Calculated properties

compound  symmetry  functional  result  experiment
CuPtO2  I4122  a test of r2SCAN's magnetic order (no splitting calculated)  mean altermagnetic splitting in HSE06 0.000 eV  -
ZrNbB4  P6/mmm  r²SCAN  net moment 0.00 μB/atom  -
GdPt  Pnma, No. 62  GGA-PBE  shear modulus 31 GPa; Young's modulus 84 GPa  -
LaZn5  P6/mmm, No. 191  GGA-PBE  energy of formation -0.31 eV/atom  formation enthalpy -188.4 kJ/mol (powder, 298 K, solution calorimetry in liquid tin)
Mn2FeNbO6  R3, No. 146  HSE  band gap by HSE06 2.56 eV  -
NaMn2F6  P42/mnm  GGA-PBE  net moment 1.00 μB/atom  -
Ag2Se  Im-3m  GGA-PBE  net moment 0.00 μB/atom  -
LiMnTe2  Cm, No. 8  r²SCAN  volume 28.1 Å³/atom  -
CaHBr  P4/nmm  GGA-PBE  density 3.01 g/cm³; energy above competing phases -28 meV/atom; cohesive energy 3.20 eV/atom  density 3.41 g/cm³ (PbFCl type)
CsRbZrI6  F-43m  r2SCAN+rVV10  calculated band gap 1.98 eV  -
KMg4Sb3  R-3m, No. 166  GGA-PBE  energy of formation -0.47 eV/atom  -
GdRh4Pb  F-43m, No. 216  r²SCAN  net moment 1.15 μB/atom  -